{"compound": "fluorite CdF2", "measured": "shear modulus = 32.62 GPa (fluorite, 295 K, Hill average of single-crystal constants, ultrasonic pulse), Poisson's ratio = 0.36 (fluorite, 295 K, Hill average of single-crystal constants, ultrasonic pulse), C11 = 186 GPa (fluorite, single crystal, 300 K, ultrasonic), C12 = 66.74 GPa (fluorite, single crystal, 300 K, ultrasonic)", "method": "rev-vdW-DF2", "G (polycrystalline average) [GPa]": 29.7, "Young's modulus (isotropic average) [GPa]": 81.3, "ν_iso": 0.368, "C11 [GPa]": 174, "C12 [GPa]": 66.5, "C13 [GPa]": 66.5}
{"compound": "CaWO4", "space_group": "I41/a, #88", "measured": "shear modulus = 37.4 GPa (scheelite, single crystal, 298 K, isotropic average), Young's modulus = 96 GPa, Poisson's ratio = 0.29, C11 = 150.6 GPa (4.2 K, ultrasound velocities), C12 = 65.2 GPa (1.5 K, ultrasound velocities), C13 = 50.4 GPa (single crystal, 293 K)", "method": "revTPSS", "G (polycrystalline average) [GPa]": 32.6, "Young's modulus (isotropic average) [GPa]": 85.7, "ν_iso": 0.316, "C11 [GPa]": 139, "C12 [GPa]": 64.1, "C13 [GPa]": 42.9}